InNbS3 (space group P2_1/m, No. 11), +0.5% biaxial strain in the (100) plane by LDA → calculated E_g 0.00 eV
C12Cl8N4Se2 (space group C2/m) by rVV10 → calculated E_g 0.27 eV
EuMg5 (space group C2/m) by HSE12s → calculated E_g 0.00 eV
beta-BiI (space group C2/m, No. 12) by HSE06 → calculated E_g 1.19 eV; vs experiment: band gap 0.09 eV (ARPES)
ZnCdSbN3 (space group Cm, No. 8) by HSE06 → calculated E_g 1.04 eV
Zr3NiLiCuAl3 (space group P-62c, No. 190), at 3 GPa by PBEsol+DMFT → calculated E_g 0.00 eV
GeCl2Br2 (space group C2/c, No. 15) by rev-vdW-DF2 → calculated E_g 2.86 eV
ordered Ba0.5Ca0.5AgAs (space group P-3m1, No. 164), -0.75% uniaxial strain along [11-20] by HSE06 → calculated E_g 0.52 eV
Sr2Au6Ge (space group Fm-3m, No. 225), on the lattice of Sr2Au6Sn by WC → calculated E_g 0.00 eV
GeSbTe3 (space group R3m, No. 160), +4.5% biaxial strain in the (0001) plane by r2SCAN+rVV10 → calculated E_g 0.00 eV
Ruddlesden-Popper Ba2SnO4 (space group I4/mmm), -1% uniaxial strain along [110] by LDA → calculated E_g 2.62 eV
ordered In0.5Al1.5S0.5Te2.5 (space group Cm, No. 8), at 1.5 GPa by rMS-RPBEl → calculated E_g 0.74 eV